GaFeCo$_2$ in No. 225; DFT (PBE); E$_f$ -0.2 eV/atom; vs lab value: formation enthalpy -103 kJ/mol (give or take 0.027, at 298 K, by direct synthesis calorimetry)